At the PET-OMATPES (a learned potential that was trained on r2SCAN), at its own relaxed structure and not DFT's level, Mn2Ti Laves phase shows a formation energy of -0.2 eV/atom. As measured, Mn2Ti (P63/mmc) has a formation enthalpy of -87 kJ/mol (give or take 0.023, at 298 K, by drop calorimetry).
According to HSE06, beta-MgMoO4 (C2/m) has a computed least direct gap of 5.43 eV. As measured, MgMoO4 (C2/m) has an optical gap of 4.97 eV (the energy at which the edge's Urbach tails converge, from 100 to 500 K, by optical absorption, on a single crystal).
At the r2SCAN+D3 level, Ti2Na2Sb2O (I4/mmm, No. 139) shows a lattice constant a of 4.146 Å and a lattice constant c of 16.251 Å. When it is measured, a = 4.144, c = 16.561 Å (anti-K2NiF4 type).
According to AM05, PtTe (R-3m, No. 166) has a volume of 23 Å³/atom. When it is measured, the volume is 22.65 Å³/atom (diffraction).
At the BEEF-vdW level, zinc-blende AlP (F-43m) shows an isotropic shear modulus of 49.1 GPa, an isotropic Young's modulus of 123 GPa, an isotropic Poisson's ratio of 0.255, an elastic constant C11 of 128 GPa, an elastic constant C12 of 61.4 GPa and an elastic constant C13 of 61.4 GPa.
According to rev-vdW-DF2, C15 Cr2Nb (Fd-3m, No. 227) has a lattice constant a of 6.906 Å. As measured, it has a = 6.986 Å (MgCu2 type).
At the CAM-B3LYP level, empressite (AgTe) (geometry optimized at the r²SCAN+rVV10 level) shows a computed least direct gap of 3.07 eV. Experiment gives it a band gap of 0.73 eV (orthorhombic).
At the r²SCAN level, InNaSe2 (R-3m, No. 166) shows a cohesive energy of 3.15 eV per atom.
According to B3LYP, K2Ce(PO4)2 (I41/amd) has a computed band gap of 3.3 eV. As measured, K2Ce(PO4)2 (P21/c) has a band gap of 2.46 eV (optical absorption).
At the r2SCAN+D4 level, CdO (Fm-3m) shows a formation energy of -1.3 eV/atom. Experiment gives CdO (Fm-3m) a formation enthalpy of -258.2 kJ/mol, or -1.338 eV/atom (monteponite).
According to rev-vdW-DF2, monoclinic lanthanum orthophosphate has a formation energy of -3.2 eV/atom. When it is measured, the formation enthalpy is -1994 kJ/mol, or -3.445 eV/atom (powder, 298 K, oxide melt solution calorimetry).
According to optB86b-vdW, B1 titanium monocarbide has a bulk modulus of 260 GPa. When TiC (Fm-3m) is measured, the bulk modulus is 247 GPa (initial value from lattice parameter compression, shock-based marker pressure scale, high-pressure X-ray diffraction).
At the PET-OMATPES (a learned potential that was trained on r2SCAN), at its own relaxed structure and not DFT's level, L21 SnTiNi2 shows a volume of 14 Å³/atom. Experiment gives SnTiNi2 (Fm-3m) a volume of 14.11 Å³/atom (diffraction).
At the HSE06+D3 level, VLaI5O16 (P21/c, No. 14) shows a computed least direct gap of 3.62 eV.
According to revPBE+D3, wolframite nickel(II) tungstate (remark: D3 may have made this false) has a formation energy of -1.6 eV/atom. When it is measured, the formation enthalpy is -1128.8 kJ/mol (monoclinic, 298 K).
According to G₀W₀@r2SCAN, plus r2SCAN's shift by spin-orbit coupling, SnMgSrSe4 (Fdd2, No. 43) (geometry optimized at the r²SCAN+rVV10 level) has a computed band gap of 3.3 eV. In experiments on SnMgSrSe4 (orthorhombic), the band gap is 1.8 eV.
According to vdW-DF-cx, perovskite samarium chromite (remark: 4f moments left out) has a spin moment of Cr of 2.21 μB.
At the HSE06 level, Cs2Ba3P4O14 (P212121, No. 19) shows a computed band gap of 6.5 eV.
At the r2SCANh level, MgBr2 (magnesium bromide) (P-3m1, No. 164) shows a computed least direct gap of 5.90 eV. Experiment gives MgBr2 (P-3m1) a band gap of 8.2 eV.
According to revTPSS, InI (indium(I) iodide) (Cmcm, No. 63) has a formation energy of -0.4 eV/atom. When it is measured, the formation enthalpy is -27.8 kcal/mol (298 K).
According to vdW-DF3-opt2, IrEuGe3 (I4mm, No. 107) has a volume of 20 Å³/atom.
At the AM05 level, epsilon-cobalt monosilicide shows a bulk modulus of 248 GPa. Measurements on it find a bulk modulus of 207 GPa.
At the LDA level, BaGa2Si2O8 (C2/c) shows a lattice constant a of 13.333 Å, a lattice constant b of 13.101 Å, a lattice constant c of 8.628 Å and a cell angle β of 100.85 degrees.
According to vdW-DF-cx, C15 Al2Sc (Fd-3m, No. 227) has a lattice constant a of 7.547 Å. Measurements on it find a = 7.58 Å (powder XRD).